Formula & Symmetry & Case & Method & Volume [Å³/atom] & expt. \\
\hline
KCuF$_4$ & C2/m, No. 12 & - & DFT (r2SCAN) & 16 & - \\
CaPd3V4O12 & Im-3 & - & DFT (r2SCAN) & 10 & volume = 10.14 Å³/atom (300 K, diffraction) \\
KTlO & C2/m, No. 12 & - & rev-vdW-DF2 & 23 & volume = 23.41 Å³/atom (diffraction) \\
NaCl-type erbium arsenide & - & - & DFT (r2SCAN) & 24 & volume = 23.54 Å³/atom (diffraction) \\
MgGeAsP & I2$_1$2$_1$2$_1$, No. 24 & - & DFT (r2SCAN) & 23 & - \\
AlMoO$_3$ & R32, No. 155 & - & r²SCAN+U & 10 & - \\
titanium dioxide & Pnma, No. 62 & - & DFT (PBE) & 17 & TiO2 (P42/mnm): volume = 10.40 Å³/atom (diffraction) \\
CsPaS3 & Pnma & - & r²SCAN+rVV10 & 31 & - \\
TlI7 & Pbam & - & r²SCAN+rVV10 & 41 & - \\
Cs2AgFeF6 & Fm-3m & - & hybrid DFT (HSE06) & 18 & - \\
Ba$_3$Bi$_2$Si$_3$O$_{12}$ & P$\bar{3}$, No. 147 & - & HSEsol & 16 & - \\
Ca$_2$TiSnO$_6$ & P2$_1$/c, No. 14 & - & r²SCANh & 12 & - \\
NaInTe$_2$ & I4/mcm, No. 140 & - & hybrid DFT (HSE06) & 32 & volume = 31.53 Å³/atom (diffraction) \\
TlAgS & P2$_1$3, No. 198 & - & r²SCAN+rVV10 & 25 & - \\
ZnPtS$_2$ & P4$_2$/mmc, No. 131 & - & HSEsol & 19 & - \\
Rb$_3$Cu$_3$Br$_5$Cl$_3$ & Pmmm, No. 47 & ISPIN = 1 & r²SCAN+rVV10 & 27 & - \\
TaAu & P4/nmm, No. 129 & - & DFT (PBE) & 18 & - \\
V$_2$WI$_{12}$ & P$\bar{3}$1m, No. 162 & - & r²SCAN+rVV10 & 36 & - \\
Na$_3$CoH$_6$ & Fm$\bar{3}$m, No. 225 & - & DFT (r2SCAN) & 10 & - \\
lithium metaborate dihydrate & P2$_1$, No. 4 & - & r²SCAN+rVV10 & 8 & LiB(OH)4 (Pbca): volume = 7.76 Å³/atom (120 K, diffraction) \\
CaCoSi2O6 & C2/c & - & PBE+U & 12 & volume = 11.09 Å³/atom (diffraction) \\
europium borate & R3m, No. 160 & - & r²SCAN+rVV10 & 11 & EuBO3 (P-1): volume = 11.64 Å³/atom (diffraction) \\
K2CuTaSe4 & Fddd & - & hybrid DFT (HSE06) & 30 & volume = 28.92 Å³/atom (293 K, diffraction) \\
potassium ferrite & Pnma, No. 62 & - & r²SCAN+U & 16 & KFeO2 (Pbca): volume = 15.55 Å³/atom (diffraction) \\
La$_2$Pt$_2$InH$_2$ & P4/mbm, No. 127 & - & DFT (r2SCAN) & 19 & - \\
RbNaMn2O4 & P21 & - & r²SCAN+U+rVV10 & 13 & - \\
spinel CdIn2O4 & Fd-3m & - & r²SCAN+U & 14 & volume = 13.75 Å³/atom (diffraction) \\
Hg$_2$CdF$_6$ & P$\bar{6}$2m, No. 189 & - & r²SCAN+rVV10 & 12 & - \\
CaSnSiO$_5$ & P$\bar{1}$, No. 2 & - & DFT (r2SCAN) & 12 & CaSnSiO5 (C2/c): volume = 12.17 Å³/atom (diffraction) \\
HfAuGa & F$\bar{4}$3m, No. 216 & - & DFT (PBE) & 21 & - \\
NaZn2InSe4 & R-3m & - & DFT (r2SCAN) & 24 & - \\
BiMn$_3$Cr$_4$O$_{12}$ & Im$\bar{3}$, No. 204 & - & r²SCAN+U & 10 & - \\